Calculated properties

| crystal | symmetry | case | measured | method | remark | result |
|---|---|---|---|---|---|---|
| HgZn$_{3}$Se$_{3}$Te | Pmm2 | - | - | PET-OMAD-S (machine-learned potential) | - | average volume per atom 25 Å³ per atom |
| CdGe$_{2}$Br$_{6}$ | C2/m | - | - | r2SCAN+rVV10+SOC | - | average volume per atom 29 Å³ per atom |
| AgH$_{4}$WNS$_{4}$ | I-4 | - | - | rVV10 | - | softest optical mode frequency at q = 0 (negative if unstable) -174.1 1/cm |
| SrB$_{2}$SiS$_{6}$ | P1 | - | - | r2SCAN meta-GGA | doubtful | electron effective mass 0.50 m0 |
| VNb$_{2}$CN$_{2}$ | Amm2 | - | - | DFT (PBEsol) | - | longitudinal wave velocity of the polycrystalline aggregate 8.755 km s⁻¹; polycrystalline shear wave velocity 5.102 km s⁻¹; θ$_{D}$ from elastic constants 779.5 K |
| CeScSi | I4/mmm | biaxially strained by -3% in the (001) plane | unstrained CeScSi (I4/mmm): a = 4.3, c = 15.8 Å (single crystal, single-crystal X-ray photographs) | DFT (PBEsol) | - | length of lattice vector a 4.049 Å; c-axis length 15.86 Å; calculated density 5.443 g/cc; average nearest-neighbor distance 2.876 Å; smallest first-neighbour distance of silicon 2.806 Å; first-shell Si bond distance (max.) 3.095 Å |
| Pb$_{2}$BiSbSe$_{5}$ | Cm | - | - | r2SCAN meta-GGA | - | average volume per atom 31 Å³ per atom |
| monoclinic Cu2SiS3 | Cc | +1.5% biaxial strain in the (001) plane | unstrained Cu2SiS3 (Cc): band gap = 2.56 eV (powder) | r2SCAN meta-GGA | - | theoretical energy band gap 1.6 eV |
| Ti4MoPd3 | P4/mmm | - | - | HISS | - | theoretical energy band gap 0.0 eV |
| TiPt$_{4}$Al | Cmmm | - | - | EAM (force field) | doubtful: it relaxed to a cell whose proportions differ from the given one's by over 8%; without LO-TO splitting | ω$_{max}$(Γ) 303 1/cm |
| CuAsS$_{2}$ | Pnma | - | - | PET-MAD-S 1.6 (machine-learned potential) | - | compression modulus 34 GPa |
| Hf2TeSe3 | Cm | - | - | RPA@r2SCAN | - | ΔE$_{mix}$ vs. P-3m1 HfSe$_{2}$ and P-3m1 HfTe$_{2}$ 14.47 meV atom⁻¹ |
| Na3MnH6 | R-3 | -3.6% biaxial strain in the (11-20) plane | - | CHGNet 0.3.0 (machine-learned potential) | - | average volume per atom 10 Å³ per atom |
| LaAuSeTe | R-3m | keeping the LaAgSeTe lattice | - | r2SCAN meta-GGA | - | softest optical mode frequency at q = 0 (negative if unstable) 12.46 1/cm |
| CdAlPSe | R3m | - | - | r2SCAN meta-GGA | - | average volume per atom 24 Å³ per atom |
| Sn5SSe3Te | R3m | -0.75% uniaxial strain along [0001] | - | HISS | doubtful: the cells may differ in a second way, such as a distortion that only some of them made, so their differences needn't come from the stated change | theoretical minimum direct band gap 0.417 eV |